Simulation summary

At the r2SCAN level, half-Heusler SnPtTh shows a calculated smallest valence-to-conduction band gap at the same k-point of 0.877 eV.

According to LDA, Zn₃CdS₂Se₂ (space group P3m1, #156) (at a pressure of 8 GPa) has a calculated smallest valence-to-conduction band gap at the same k-point of 0.700 eV.

According to PBE, Ti₂BiLaO₆ (space group P4/mmm, #123) has a net spin moment of 0.0 μB per atom.

As measured, unstrained ZnS (P63mc) has a volume of 19.81 Å³/atom (diffraction). According to PET-OMat-S (machine-learned potential), zinc sulfide (ZnS) (space group P3m1, #156) (+1.6% uniaxial strain parallel to [11̄00]) has a volume of 20 Å³ per atom.

According to HSE06@PBE, Cd2SSe (space group P3m1) (-1.5% biaxial strain in the (0001) plane) has a calculated smallest valence-to-conduction band gap at the same k-point of 1.589 eV.

At the PET-OMat-S (machine-learned potential) level, PbCdW₆Se₆ (space group P6̄, #174) shows an incompressibility of 43 GPa.

According to GFN1-xTB (tight binding), Si₅C₃Ge₂ (space group R3m, #160) ((0001) in-plane biaxial strain of +1%) (remark: doubtful: it relaxed to a cell whose proportions differ from the given one's by over 8%) has a mean density of states in a window of roughly ±0.2 eV centred on E_F of 0.097 states/eV per atom, a strain energy per atom of 1.919 meV/atom and a mean in-plane stress σ_∥ (positive = tensile) of 2.208 GPa.

According to HSE06, AlSc₃Y₂N₆ (space group Cm, #8) has a calculated electronic band gap of 1.3 eV.